Calculated properties

| formula | symmetry | system | functional | remark | magnetic moment per atom [μ_B/atom] | measured |
|---|---|---|---|---|---|---|
| KLiMn3O6 | C2 | at 4 GPa | PBE+U | - | 0.27 | - |
| MnHg2Te3 | Cm | [010]–[001] shear strain: +3% | DFT (PBE) | - | 0.00 | - |
| Sr2MnPtO6 | P4/mmm | - | PW91 | - | 0.32 | - |
| GdCo3B2 | P6/mmm | - | DFT (PBEsol) | - | 1.16 | net moment 1.09 μB/atom (extrapolated to 0 K and infinite field, at 4.2 K, by magnetometry, on a polycrystal) |
| V2SSe3 | P3m1 | biaxially strained by +2% in the (0001) plane | DFT-LDA | - | 0.20 | - |
| CdCo2GeO5 | P4/nmm | - | PBE+U | - | 0.00 | - |
| Ni | Fm-3m | - | r2SCAN+rVV10 | - | 0.73 | saturation moment per atom 0.606 μB (at absolute zero) |
| NaBe3MnF9 | P-6c2 | - | PBE+U | - | 0.36 | - |
| EuCaHfTiO6 | F-43m | - | LAK | - | 0.70 | - |
| CrCTe | Pmn21 | - | DFT (PBE) | - | 0.73 | - |
| CeRuPO | P4/nmm | pressurized to 5 GPa | DFT (PBEsol) | - | 0.10 | CeRuPO (tetragonal ZrCuSiAs type, P4/nmm) at ambient pressure: saturation moment per atom 0.1075 μB (single crystal, along c, 2 K, SQUID magnetization) |
| K2RuCl3Br3 | R3m | biaxially strained by +2% in the (0001) plane | DFT (PBE) | - | 0.22 | - |
| VNbO4 | Cmmm | biaxially strained by +2% in the (010) plane | DFT (PBEsol) | - | 0.31 | - |
| Ba2CrO3F | P4/nmm | - | r2SCAN meta-GGA | - | 0.43 | - |
| Fe2Co3Ag3 | P4mm | - | DFT (PBEsol) | - | 1.37 | - |
| InFe3O6 | R3 | under biaxial strain of +3% in the (0001) plane, other dimensions fixed | DFT-LDA | - | 0.50 | - |
| 1T-VSe2 | - | in the PtSe2 lattice | DFT-LDA | - | 0.43 | - |
| Bi2RuFeO6 | C2/m | at 3 GPa | LAK | - | 0.60 | - |
| AgMnCu2F7 | C2/m | - | PBE+U | - | 0.57 | - |
| Heusler FeCo2Ge | Fm-3m | - | WC | - | 1.32 | saturation moment per atom 1.385 μB (full-Heusler) |
| ErNi4Ag | F-43m | -1.5% biaxial strain in the (001) plane | DFT (PBEsol) | doubtful | 0.60 | - |
| Fe3CoPtNi | P3m1 | - | DFT (PBEsol) | - | 1.68 | - |
| TiTaRuCo | P4mm | - | DFT-LDA | - | 0.00 | - |
| Li3Cr2Zn3 | P4mm | biaxially strained by +1% in the (001) plane | DFT (PBE) | - | 0.95 | - |
| PdFe2 | P63/mmc | - | WC | - | 1.96 | - |
| CsRb2FeO3 | C2/m | - | PBE+U | - | 0.00 | - |
| SrFeCO2 | P4/mmm | +0.75% axial strain in the [001] direction | RPBE | - | 0.35 | - |
| MnFeCo | P3m1 | +1.6% axial strain in the [11-20] direction | vdW-DF-cx | doubtful | 0.08 | - |
| CrFeCN | P3m1 | - | r2SCAN meta-GGA | - | 1.07 | - |
| hexagonal GdCl3 | - | -1% axial strain in the [0001] direction | DFT-LDA | - | 1.75 | unstrained GdCl3 (P63/m): saturation moment per atom 1.75 μB |
| NaMnAs | P4/nmm | under biaxial strain of +2.4% in the (110) plane, other dimensions fixed | DFT (PBEsol) | - | 0.00 | - |
| α-Co | - | - | r2SCAN meta-GGA | - | 1.76 | saturation moment per atom 1.715 μB (hexagonal, near 0 K) |